Simulation summary

PET-OMAD-S (machine-learned potential) gives trigonal MgPd3Cu2 [P-3m1, no. 164] (+3% biaxial strain in the (10-10) plane) a volume of 14.1 Å3/atom.
SevenNet-l3i5+D3(BJ) (machine-learned potential) gives Cu5FCl4 [I4/mmm] a volume of 16.0 Å3/atom.
rVV10 predicts that trigonal VTiMoS6 [P3m1, no. 156] has a volume of 18.6 Å3/atom.
DFT (r2SCAN) gives orthorhombic Cu2Cd3Sn [Cmmm, no. 65] a volume of 18.7 Å3/atom.
DFT (r2SCAN) predicts that tetragonal Sr4Sb2Se [I4/mmm, no. 139] has a volume of 39.2 Å3/atom.
vdW-DF2 gives trigonal V2MoO6 [P-31m, no. 162] a volume of 10.8 Å3/atom.
DFT-PBEsol gives V2W4C3N3 [P3m1] a volume of 9.7 Å3/atom.
SevenNet-l3i5 (machine-learned potential) predicts that hexagonal TaNi7 [P-6m2, no. 187] has a volume of 11.5 Å3/atom.
DFT (r2SCAN) predicts that L12 FePd3 (no spin) has a volume of 13.8 Å3/atom.
r2SCAN+SOC predicts that tetragonal La2Ir4GaPb3 [P-4m2, no. 115] has a volume of 22.2 Å3/atom.
DFT-PBEsol predicts that TiNi6Sb [P4/mmm] has a volume of 11.9 Å3/atom.
Experiment gives CuInTe2 (I-42d) a volume of 29.33 Å³/atom (diffraction). mBEEF predicts that orthorhombic copper indium ditelluride [Pmn21, no. 31] (remark: doubtful: the cell isn't fully relaxed) has a volume of 30.3 Å3/atom.